- H-covered Si(001)-(2×1) whose reaction site has one Ge atom directly underneath, reaction Si2H6(g) + H* → SiH3* + SiH4(g) (exchange with a surface group; the molecule's Si atom gives one of its own H atoms to the leaving group, and takes the surface's) at a surface Si atom, lateral cell area of 2.36 nm²: ωB97M-V//r²SCAN+rVV10 (remark: not checked against measurements) Ea (relative to the adsorbed state) 1.91 eV, saddle-point energy relative to the separated reactants 1.41 eV, backward barrier from the adsorbed products 1.94 eV, overall activation energy, largest rise from any state to a later one, with desorption included 1.91 eV
- Ru₅Si₃ (#55), relaxed using the r2SCAN functional, c the shortest axis and b the longest: r²SCAN + Boltzmann transport with a constant mean free path (remark: this method missed its lab check; the mean Hall coefficient's sign depends on the scattering that is assumed; the bands' parts of the mean Hall coefficient nearly cancel, so unequal scattering could change even its sign; so anisotropic that a polycrystal's value can lie far from the mean) ordinary RH at 295 K (H ∥ a, low-field limit, negative if electron-like) 0.485 ×10⁻¹⁰ m³/C, ordinary low-field Hall coefficient RH for B ∥ b at 295 K (negative for electrons) 1.21 ×10⁻¹⁰ m³/C, ordinary part of the weak-field Hall coefficient at 295 K for H//c (RH < 0 if electron-like) -0.948 ×10⁻¹⁰ m³/C, orientationally averaged weak-field ordinary Hall coefficient at 295 K 0.248 ×10⁻¹⁰ m³/C
- amorphous SiO₂ surface with an OH density of 4.1 nm⁻², bis(cyclopentadienyl)dimethylhafnium adsorbed on a full inhibitor layer of bis(dimethylamino)dimethylsilane (bound by SiMe2(NMe2)2 + H* → SiC4H12N* + C2H7N; 2.1 per nm²), slab cell with a surface area of 1.45 nm²: transition-state theory on r²SCAN+rVV10 (remark: not checked against measurements; one patch of a glass that a learned potential made; the slab has a lower form; with estimated vibrations) Arrhenius Ea for molecular desorption at 250 °C 0.73 eV, log10(ν_des / s⁻¹) for desorption of the intact molecule at 250 °C 17.8, log10 of the rate coefficient for molecular desorption in s⁻¹ at 150 °C 9.1, log10 of the rate coefficient for molecular desorption in s⁻¹ at 250 °C 10.8, log10 of the rate coefficient for molecular desorption in s⁻¹ at 350 °C 11.9
- AlN (wurtzite), Lu content 8.33% of cation sites, single-domain (0001) epitaxial film, +3% biaxial strain, alloy modeled by one Al₄₄Lu₄N₄₈ SQS: r²SCAN (remark: the same calculation in r2SCAN+rVV10 missed its lab check) clamped-film piezoelectric coefficient d33,f along the film normal 9.09 pm/V
- free pair of neutral hydrogen and helium atoms, lowest-energy electronic solution found, vs. two non-interacting atoms: scalar-relativistic r²SCAN (remark: not checked against measurements) interatomic potential at 0.25 Å 39.18 eV, interatomic potential at 0.3 Å 26.85 eV, interatomic potential at 0.35 Å 19.30 eV, interatomic potential at 0.4 Å 14.47 eV, interatomic potential at 0.45 Å 11.24 eV, interatomic potential at 0.5 Å 8.986 eV
- bare Ru(0001), surface Ru atom (bonded to 9 Ru, and to Cl of the adsorbate; level with the adsorbate-free surface's top heavy atom; one of 7 alike) beside the adsorbed product of the step WCl4* → WCl3* + Cl* (earlier: WCl5 dissociates at its bond to Cl), coverage 0.99 per nm²: r²SCAN on r²SCAN+rVV10 geometries (remark: the product may have lower forms) initial-state Bader charge of Ru (no core hole) 0.08 e, Bader atomic charge q(Ru) in the core-hole final state, hole charge counted -0.20 e, highest minus lowest initial-state Ru 3d5/2 core-level shift (CLS) among like atoms 0.13 eV
- polar orthorhombic (Pca21) HfO₂ with Ba on 3.12% of the cation sites and compensating vacancies on 1.56% of the O sites, (111)-oriented film at -1% epitaxial strain, biaxial, one Hf₃₁BaO₆₃ special quasirandom structure, uniform switching in which polar layers become spacers and vice versa: GGA-PBEsol (remark: not checked against measurements) energy of the switched state referenced to the as-built state, dopants staying on the same sites 34.8 meV per formula unit, spontaneous polarization Ps (half the switched charge along c) 51.3 μC/cm²
- OSG (SiCOH) with two methyl groups per three Si atoms (modeled as Si₂₇C₁₈O₄₅H₅₄), reaction Si-O + H2S → Si-SH + H-O of one molecule with one Si-O bond, one bond chosen as representative, 1.62 Å long, coordination 3 O + 1 C at the attacked Si and 2 Si at the leaving O, angle at that O 150°: rev-vdW-DF2 on r²SCAN+rVV10 geometries (remark: the same calculation in r2SCAN+rVV10 missed its lab check on reaction energies; the glass is a bond-switching model) E(product) − E(empty glass) − E(free molecule) 0.92 eV
- the reaction CH3NHCCH2* → CH2CNHCH2* + H* on Ni(111): optB88-vdW//rev-vdW-DF2 (remark: the same calculation in rev-vdW-DF2 missed its lab check) transition-state energy relative to the adsorbed reactant 0.95 eV
- adsorbed silver cluster of 3 atoms on clean ZrN(100), most stable configuration found, no reaction with the surface: RPBE (remark: the same calculation in r2SCAN+rVV10 missed its lab check; the program warned about an electronic state) ΔE for detaching one adatom to infinite separation on the surface 0.06 eV
- bare Si(100), with buckled dimers (p(2×2)), band of the antisymmetric C-H stretch of CH3 bonded to N (the higher in wavenumber of 2 such; 2 modes per cell) at the reacting site after the step SiMe3(NMe2) → SiMe3* + NMe2*, 1.2 nm² cell: GGA-PBEsol (remark: the product may have lower forms) average length of the stretching bonds 1.105 Å
- gas-phase dissociation GaH3(OMe2) → GaH2(OMe2) + H: B2GP-PLYP-D3(BJ)//ωB97X-D3(BJ) (remark: not checked against measurements) bond cleavage energy at 0 K 3.46 eV
- free-standing HfO₂ slab (parent phase: polar orthorhombic Pca21, orientation: (011), cation layers: 8), polar axis ∥ c, 1 × (O → N at the P+ surface, O → F at the P− surface)/37 Å²: r²SCAN+rVV10 (remark: not checked against measurements) average bond length in cation layer 7 from the positive polar surface 2.133 Å, average bond length in cation layer 8 from the positive polar surface 2.073 Å
- the gas-phase dissociative electron attachment e⁻ + Al(OEt) → Al + OEt⁻: ωB97M-V//ωB97X-D3(BJ) (remark: not checked against measurements) thermochemical threshold at 0 K 3.49 eV
- I4/mmm Pt2Si(112) with one adsorbed F atom per cell, 137 Å² surface cell: r²SCAN average Si-F bonding distance, added atoms to substrate atoms 1.61 Å
- (Al, Ta) co-doped monoclinic Hf₀.₅Zr₀.₅O₂ (P21/c) with 12.5% Al and 12.5% Ta on the cation sites, 0 GPa, Hf₁₂Zr₁₂Al₄Ta₄O₆₄ quasirandom supercell, single configuration: r²SCAN (remark: not checked against measurements) smallest of the three pseudocubic lattice parameters 5.070 Å, bpc (apc ≤ bpc ≤ cpc) 5.086 Å, max(apc, bpc, cpc) 5.310 Å
- SnPdMgLi (#216): r²SCAN unit cell dimension a 6.460 Å [experiment: a = 6.42 Å (diffraction)]
- zinc-blende ZnS(110), with one H2S for each top Zn, a third of them split into SH and H, O atom (in ClMoO2; bonded to Mo; accepting an H bond from S; one of 2 alike) of the adsorbed product of the step S-H* + MoO2Cl2 → S-MoO2Cl* + HCl, θ = 0.82 nm⁻²: PBEsol ΔSCF on r²SCAN+rVV10 geometries (remark: not checked against measurements; the surface is metastable, as it has a lower form; the product may have lower forms; less sure, as electrons probably drifted into a level that the hole pulls down) O 1s XPS chemical shift referenced to the O atom bonded to Mo in the free MoO₂Cl₂ molecule -2.84 eV
- gas-phase ligand-exchange reaction AlH(CH₃)₂ + SiH₂Cl₂ → AlH₂(CH₃) + SiHCl₂CH₃: ωB97X-D3(BJ) distance between the newly bonded Al and H atoms in the first product 1.59 Å, Al–H Mayer bond order in the first product (new bond) 0.95, Hirshfeld stockholder charge on the first product's aluminum atom 0.52 e, Si-C distance (new bond, second product) 1.85 Å, Mayer bond order of the second product's new silicon–carbon bond 1.15, Hirshfeld (stockholder) charge on the second product's Si atom 0.36 e
- wurtzite GaN, Nᵢ-Hᵢ pair, charge 0, C1 symmetry, local vibrational mode: the highest of 8, mainly a stretch of N-H: PBEsol at r²SCAN's lattice harmonic frequency 3100 cm⁻¹
- gaseous WF5(NEt2), name: (diethylamido)pentafluorotungsten: ωB97M-V//ωB97X-D3(BJ) change in anion energy upon geometry optimization from the neutral structure -0.34 eV
- a-InGaZnO (In:Ga:Zn = 1:3:2), O atom (neighbours Ga at 1.80 Å (which has 4 O), Ga at 1.83 Å (4 O), Ga at 2.34 Å (5 O); 2.99 Å from the defect) at an O vacancy (charge +2; the missing O was bonded to 1 Ga and 2 Zn; nearest metals Zn at 2.4 Å, Zn at 2.6 Å, Ga at 2.8 Å, Ga at 3.4 Å and Ga at 3.4 Å): r²SCAN (remark: such values missed their lab check; a learned potential made the glass; the sign means little, as η is near 1) ¹⁷O NMR quadrupolar coupling parameter C_Q -5.51 MHz, asymmetry parameter of the nuclear quadrupole interaction 0.96
- an isolated pair of neutral Se and Nb atoms, lowest electronic state found, relative to the separate atoms: scalar-relativistic PBE0 (remark: not checked against measurements) interatomic potential at 0.3 Å 8798.4 eV, interatomic potential at 0.35 Å 5900.9 eV, interatomic potential at 0.4 Å 4091.4 eV, interatomic potential at 0.45 Å 2959.3 eV, interatomic potential at 0.5 Å 2172.8 eV, interatomic potential at 0.6 Å 1149.8 eV
- HCHO_ads on molybdenum (321): RPBE//rev-vdW-DF2 (remark: the same calculation in rev-vdW-DF2 missed its lab check on binding energies) Gibbs adsorption energy within the harmonic approximation at 200 °C and 10 Pa -0.48 eV, Gibbs adsorption energy within the harmonic approximation at 300 °C and 10 Pa -0.22 eV, Gibbs adsorption energy within the harmonic approximation at 400 °C and 10 Pa 0.03 eV
- a-InGaZnO (In:Ga:Zn = 3:1:2), Ga atom (bonded to 4 O; 3.41 Å from the defect) at an O vacancy holding one H (charge +1; as H on metal; the missing O was bonded to 2 In and 1 Ga; nearest metals Ga at 1.8 Å, In at 2.2 Å, In at 2.4 Å, Ga at 3.4 Å and Zn at 3.5 Å): LAK on r²SCAN geometries (remark: such values missed their lab check; a learned potential made the glass) ⁷¹Ga quadrupolar coupling constant C_Q -18.2 MHz
- ZnGaInO₄ (#10), point defect Hg_Ga, cation-ordered structure, total magnetic moment 1 μB for q = 0 and 0 μB for q = -1: DD-r²SCAN + one-dimensional multiphonon theory with HSE06 coupling (remark: such values missed their lab check badly, and real capture can be far faster) electron-capture cross section of the 0 charge state at 300 K, direct multiphonon process 2.9e-21 cm²
- amorphous In-Ga-O with In:Ga = 1:5, H atom (neighbours Ga at 1.58 Å (which has 2 O); nearest O at 2.60 and 2.69 Å) at an O vacancy holding one H (charge 0; as H on metal; the missing O was bonded to 3 Ga; nearest metals Ga at 1.8 Å, Ga at 2.1 Å, Ga at 2.3 Å, Ga at 3.2 Å and Ga at 3.3 Å): r²SCAN (remark: a learned potential made the glass; it may ionize in a larger cell; this form is never the stable one in HSE06) s-orbital spin population in the atom's PAW sphere 0.021 electrons
- reaction tmeda* → CH3N(CH3)CH2CHN(CH3)CH3* + H* on Ni/Si-terminated NiSi(010) (axes b < a < c), tmeda: tetramethylethylenediamine: rev-vdW-DF2 (remark: not checked against measurements) reaction energy with each species adsorbed separately -0.78 eV
- Cl on O's site in amorphous In2O3, at an O site originally bonded to In at 2.09 Å, In at 2.14 Å, In at 2.21 Å, In at 2.27 Å, Fermi level at the conduction band minimum, against ½Cl2 and ½O2: r²SCAN (remark: a learned potential made the glass; not checked against measurements; one site in one model; in a larger cell the conduction band may take its electrons; includes a lasting rearrangement of the glass) formation energy in charge state -1 3.21 eV
- HF on TiN(111) capped by 1 ML O in the N lattice sites of the next layer, intact molecule, surface coverage 1.08 nm^-2: r²SCAN+rVV10 (remark: an idealized termination) deformation energy of the substrate 0.02 eV, deformation energy of the adsorbate 0.01 eV, interaction energy of adsorbate and substrate frozen in their adsorbed geometries -0.25 eV, nonlocal dispersion contribution to the adsorption energy -0.06 eV, ZPE change on adsorption 0.06 eV, highest normal-mode wavenumber of the adsorbate in the harmonic approximation 3779 cm⁻¹
- β-Si3N4(0001) with 6.0 NH2 and 6.0 NH per nm², band of the N-H stretch of weakly hydrogen-bonded NH bonded to two Si (one mode per cell) at the reacting site before the step N-H* + Hf(NMe2)4 → N-Hf(NMe2)3* + HNMe2, 1.5 nm² cell: rev-vdW-DF2 average length of the stretching bonds 1.032 Å
- MeSH adsorbed on diamond(100)-(2×1), with one H on each dimer atom, intact molecule, surface coverage 0.99 nm^-2: ωB97M-V//r²SCAN+rVV10 (remark: not checked against measurements) E_slab+ads − E_slab − E_ads,free -0.29 eV